Benchmark for NaBi(IO3)4 (Cc)

Volume
- expt.: 15.65 Å³/atom (273 K, diffraction)
- calculated, r²SCAN+rVV10: 15.3 Å³/atom